Calculated properties

GeSb2SeTe3 (space group R3m, #160), [11-20] axis strained uniaxially by -2.25% / rev-vdW-DF2 / atomic volume: 29.5 Å³ per atom
SnO (space group Pmn21) / rev-vdW-DF2 / atomic volume: 19.0 Å³ per atom; vs measured: SnO (P4/nmm): volume = 17.48 Å³/atom (diffraction)
Ga3PAsSb (space group P3m1, #156) / PBEsol / atomic volume: 23.7 Å³ per atom
spinel Rh2MnO4 / SevenNet-l3i5 (machine-learned potential) / atomic volume: 12.0 Å³ per atom
ordered Hf0.5Ti0.5N (space group P4/mmm, #123), +2% isotropic strain within the (001) plane / LAK / atomic volume: 11.2 Å³ per atom
ordered In0.75Ga0.25Se (space group P3m1, #156), [1-100] axis strained uniaxially by +1.5% / PET-MAD-S 1.6+D3(BJ) (machine-learned potential) / atomic volume: 28.4 Å³ per atom
ordered Ge0.25Si0.75 (space group Pm, #6), -1.5% isotropic strain within the (001) plane / MACE-MPA-0 (machine-learned potential) / atomic volume: 20.6 Å³ per atom
ordered ZrSe0.5Te1.5 (space group P3m1, #156) / PBE+D3(BJ) / atomic volume: 28.1 Å³ per atom
SnSiO4 (space group Imm2) / rigid-ion Morse (force field) / atomic volume: 23.3 Å³ per atom
CuAl5 (space group P-3m1) / optB86b-vdW / atomic volume: 15.6 Å³ per atom
InCa2Li (space group Fm-3m, #225) / PBEsol / atomic volume: 27.7 Å³ per atom
InAgSTe (space group I212121, #24) / PBEsol / atomic volume: 28.0 Å³ per atom
Fe2Ta4C (space group Fd-3m, #227) / PBE / atomic volume: 14.2 Å³ per atom
CuPt-ordered In0.5Ga0.5As (space group R3m, #160) / PET-OMAD-S (machine-learned potential) / atomic volume: 25.5 Å³ per atom
GaAlP2 (space group R3m), +3% biaxial strain in the (11-20) plane / PBE / atomic volume: 21.8 Å³ per atom
In3NAsSb (space group P3m1), +1.6% biaxial strain in the (0001) plane / r2SCAN / atomic volume: 26.3 Å³ per atom